Simulation summary

CuAl₂PN₄(110) surface [Pmc2₁] was studied in r²SCAN, where its IP equals 4.7 eV.

Within GGA-PBEsol, CaRh₃Zn₂(213̄0) surface [P6/mmm] is found to have a work function φ of 3.8 eV.

LiCa₂YSeS₃ [Pnma] was studied in r²SCAN, where its bulk modulus B_0 equals 48 GPa.

Within derived from HSE06, and from the study of doping limits (r2SCAN+rVV10, against HSE06's band edges), CuAsO₂ [Pbcm] is found to have a doping-limit window width of 1.01 eV.

WMoAs₄Te₄ [Pmma] was studied in optB86b-vdW, where its atomic volume equals 26 Å³/atom.

Ta7MoSi16 [P222] was studied in r²SCAN, where its formation energy equals -0.4 eV per atom.

YCoC₂ [P4₁] was studied in HSE06, where its computed VBM–CBM gap equals 0.9 eV.

VO₂ [C2/m] was studied in r2SCAN+U, where its formation energy equals -2.4 eV per atom. Experimentally, VO2 (P21/c) has a formation enthalpy of -713.8 kJ/mol (298 K, Kubaschewski thermochemical tables).